Calculated properties

hafnium tantalum selenide (HfTaSe4) in P-3m1 was studied in r²SCAN+D3(BJ), where its a-axis length equals 3.621 Å, its unit-cell parameter c equals 12.43 Å, its crystal density equals 7.947 g/cm3, its average distance from each atom to its closest neighbor equals 2.627 Å, its distance from selenium to the closest atom in its first coordination shell equals 2.616 Å and its first-shell Se bond distance (max.) equals 2.637 Å.

Within PET-OMat-S (machine-learned potential), cobalt nickel silicide (CoNi4Si10) in C2/m ([001] axis strained uniaxially by -1%) is found to have a strain energy of 0.658 meV atom⁻¹ and a σ_uniaxial (tensile > 0) of -1.611 GPa.

Sb2S2Se in R-3m was studied in r²SCAN+D4 (remark: doubtful), where its direction-averaged hole mass m_h (harmonic mean) equals 1.111 mₑ.

Within rSCAN, Ag2CdSiSe2Te2 in C2 (remark: doubtful: it includes the strain energy of another functional's geometry) is found to have a formation enthalpy of -0.31 eV per atom.

ruthenium sulfide (RuS2) in P-3m1 was studied in r²SCAN+D3(BJ), where its average volume per atom equals 16.6 Å³/atom. Experiment gives RuS2 (Pa-3) a volume of 14.72 Å³/atom (diffraction).

intermetallic CaLiGa3 in I-4m2 was studied in PET-MAD-S 1.6 (machine-learned potential), where its Voigt–Reuss–Hill shear modulus equals 35.20 GPa, its modulus of elasticity (Hill average) equals 85.44 GPa, its second-order elastic constant C11 equals 88.95 GPa, its second-order elastic constant C12 equals 29.88 GPa, its second-order elastic constant C13 equals 28.73 GPa and its second-order elastic constant C33 equals 94.93 GPa.

Within LDA, NiW8 in I4/mmm (on the lattice of TiW8) is found to have a DOS within ~0.2 eV of E_F of 0.884 states/eV per atom.

intermetallic MgPd5Al2 in I4/mmm was studied in GAM, where its DOS within ~0.2 eV of E_F equals 0.364 states/eV per atom.

Within r2SCAN, La2MnIr4As3 in P-4m2 (remark: not the ground state; doubtful) is found to have an average volume per atom of 18.5 Å³/atom.

Within r2SCAN, Ti4WIn3 in P4/mmm (remark: doubtful: it includes the strain energy of another functional's geometry) is found to have a formation enthalpy of -0.19 eV per atom.

Within MACE-MPA-0 (machine-learned potential), vanadium ruthenium zinc silicide (V2Ru4ZnSi) in P4/nmm (+1.5% (100) biaxial strain) is found to have an average volume per atom of 13.6 Å³/atom.

Within HSE06, In3AlSbP2As in Ima2 (+2% (001) biaxial strain) is found to have an a-axis length of 8.636 Å, a lattice constant b of 8.687 Å, a unit-cell parameter c of 11.76 Å, a crystal density of 4.742 g/cm3, an average distance from each atom to its closest neighbor of 2.560 Å and a distance from aluminum to the closest atom in its first coordination shell of 2.456 Å.

Within HSE06+D3(BJ), BiSbSeTe2 in R3m (remark: doubtful: it includes the strain energy of another functional's geometry) is found to have a formation enthalpy of -0.23 eV per atom.

HfZrTi2Pd4Cu4In4 in I-42m (in the HfZrTi2Pd4Cu4Al4 lattice) was studied in r2SCAN, where its average distance from each atom to its closest neighbor equals 2.664 Å and its average distance from the In site to its first coordination shell equals 2.802 Å.

Within LDA (VWN), AlB2-type CrB2 in P6/mmm is found to have a DOS within ~0.2 eV of E_F of 0.871 states/eV per atom, a ⟨v_F⟩ of 2.791 10⁵ m/s, a degree of spin polarisation around E_F of 42.64 % and a largest atomic spin magnetic moment of 0.359 Bohr magnetons. Experiment gives it an ordered moment of 0.5 μB (for Cr, in a cycloidal order, by neutron scattering, on a very thin sample).

Within r2SCAN, Ca2Pd2Zn in Immm is found to have a DOS within ~0.2 eV of E_F of 0.396 states/eV per atom.